Al2CO (P-6m2) was studied in LDA, where its calculated minimum direct energy gap equals 1.843 eV.
Within AM05, RhTa2 (I4/mcm, tetragonal) is found to have a density of electronic states g(E) within roughly 0.2 eV on either side of the Fermi level of 0.721 states/eV per atom.
Zr2PbBaO6 (I4mm, tetragonal) (+1.6% biaxial (001) strain at constant perpendicular cell length) was studied in PBEsol (remark: doubtful), where its harmonic mean of the directional hole effective masses equals 1.516 mₑ.
AlGa3N4 (Cm, monoclinic) (+3% biaxial (100) strain at constant perpendicular cell length) was studied in GFN1-xTB (tight binding), where its strain energy Es equals 15.93 meV per atom and its average in-plane stress (σxx + σyy)/2 (tensile > 0) equals 6.194 GPa.
Within MACE-MPA-0 (machine-learned potential), Pd2Si (I4/mmm, tetragonal) (remark: doubtful) is found to have an isotropic aggregate VP of 4.812 km/s, a transverse sound velocity vt of the polycrystalline aggregate of 2.289 km/s and an elastic Debye temperature θD of 306.2 K. Experimentally, Pd2Si (P-62m) has a Debye temperature of 337 K (calorimetric, low-temperature specific heat).
ZnGeSn2N4 (I-4, tetragonal) ((001) in-plane biaxial strain of -0.8%) was studied in PBEsol, where its cell volume per atom equals 13.9 Å3/atom.
MoWO6 (P4/nmm, tetragonal) (+1% biaxial (110) strain at constant perpendicular cell length) was studied in PBEsol, where its lowest zone-center optical phonon frequency (negative if imaginary) equals -231.2 cm^-1.
Al2Ni2CoTi (Amm2, orthorhombic) (under uniaxial strain of +1.6% in the [010] direction) was studied in r²SCAN, where its maximum distance from Ti to its first-shell neighbors equals 3.061 Å and its mean ε_trans equals -0.513 %.
Within WC, Sc3FeC4 (Immm) is found to have a calculated band gap of 0.00 eV. When it is measured, the band gap is 0 eV (a metal, no gap).
Al3Cu2Rh (Fmm2, orthorhombic) (under 10 GPa pressure) was studied in PBEsol, where its density of electronic states g(E) within roughly 0.2 eV on either side of the Fermi level equals 0.274 states/eV per atom.
A sheet of BiInSe3 (+1.5% biaxial strain in its plane) was studied in PBEsol (remark: doubtful), where its EA equals 4.82 eV.
ZnAgIn2 (Fm-3m, cubic) (using the Mg2AgZn cell parameters) was studied in PBE, where its density of electronic states g(E) within roughly 0.2 eV on either side of the Fermi level equals 0.411 states/eV per atom, its Fermi-surface average of vF equals 13.60 10⁵ m/s, its elastic stiffness coefficient c11 equals 97.24 GPa, its elastic stiffness coefficient c12 equals 124.5 GPa and its elastic stiffness coefficient c44 equals 11.15 GPa.
Within PBE, hexagonal CdTe is found to have a me* of 0.06 mₑ. Measurements on CdTe (zincblende, F-43m) find an electron mass of 0.11 m_e (300 K).
ilmenite SnCoO3 (R-3, rhombohedral) was studied in PBE+U, where its maximum site-projected spin moment equals 2.730 μ_B.
Within optB88-vdW, Al4Ni3Rh (P4/mmm, tetragonal) is found to have a cell volume per atom of 12.7 Å3/atom.
W2Ta2CN (P2/m, monoclinic) (under uniaxial strain of -1.5% in the [100] direction) was studied in r²SCAN, where its cell volume per atom equals 12.9 Å3/atom.
LuF3 (P-3m1) (+4.5% shear strain between [1-100] and [11-20]) was studied in PBEsol+D3(BJ), where its strain energy Es equals 5.306 meV per atom and its shear stress equals 2.882 GPa.
Ga4Ag (P-6m2, hexagonal) was studied in PBE, where its density of electronic states g(E) within roughly 0.2 eV on either side of the Fermi level equals 0.327 states/eV per atom.
MnPt (P4/mmm, tetragonal) (applied [100]–[001] shear of +4.5%) was studied in PBE, where its density of electronic states g(E) within roughly 0.4 eV on either side of the Fermi level equals 0.548 states/eV per atom, its maximum site-projected spin moment equals 3.518 μ_B, its strain energy Es equals 10.80 meV per atom and its shear stress equals 5.230 GPa. When unstrained MnPt (P4/mmm) is measured, the ordered moment is 4.3 μB (for Mn, atomically ordered).
Within PBEsol, Hf3ZrO8 (C222, orthorhombic) (using the ZrTi3O8 cell parameters) is found to have a mean nearest-neighbour (NN) spacing of 1.956 Å and a Hf-site bond length averaged over the 6 nearest neighbours of 1.986 Å.
Within PBE, SnZrPb2O6 (P4/mmm, tetragonal) is found to have a me* of 0.30 mₑ.
Within LDA, LiHf2 (I4/mmm, tetragonal) is found to have a ΔHf of 0.15 eV/atom.
FeRh2Pd (P4mm) was studied in PBE, where its cell volume per atom equals 14.0 Å3/atom.
KNbO3 (Amm2) (started as Pm) was studied in GW (G0W0 from PBE), where its calculated band gap equals 3.53 eV.
Within PET-OMAD-S (machine-learned potential), SrTaP2Br (Ima2) is found to have a cell volume per atom of 24.1 Å3/atom.
Within PBEsol, ScBN2 (Cm, monoclinic) ((100) in-plane biaxial strain of +2.4%) is found to have an a of 23.79 Å, a b lattice parameter of 2.874 Å, a c-axis length of 4.578 Å, a density of 3.562 g cm⁻³, a mean nearest-neighbour (NN) spacing of 1.712 Å and a shortest N–neighbor distance in the first coordination shell of 1.415 Å.
WNbO4 (Cmmm, orthorhombic) (under uniaxial strain of -1.6% in the [100] direction) was studied in PBE, where its a equals 6.925 Å, its b lattice parameter equals 7.093 Å, its c-axis length equals 2.819 Å, its density equals 8.171 g cm⁻³, its mean nearest-neighbour (NN) spacing equals 2.000 Å and its shortest Nb–neighbor distance in the first coordination shell equals 2.048 Å.
Within PBE, AgNa2AsI6 (Fm-3m, cubic) (under 2 GPa pressure) (remark: doubtful: the gap is so narrow that the bands may be crossed or inverted) is found to have a calculated minimum direct energy gap of 1.072 eV.
Within HSEsol, In3AlP4 (P-43m, cubic) is found to have a calculated band gap of 1.81 eV. In the lab, In3AlP4 (alloy, P63mc) shows a band gap of 2.05 eV (nanostructure, 300 K, cathodoluminescence).
NbHf (R-3m, rhombohedral) was studied in LDA, where its density of electronic states g(E) within roughly 0.2 eV on either side of the Fermi level equals 1.482 states/eV per atom and its Fermi-surface average of vF equals 4.794 10⁵ m/s.
AlGd3C (Pm-3m, cubic) was studied in CHGNet 0.3.0 (machine-learned potential), where its cell volume per atom equals 24.2 Å3/atom.
In2Al3As5 (R3m) (-1.5% biaxial strain in the (0001) plane) was studied in PBEsol, where its cell volume per atom equals 24.4 Å3/atom.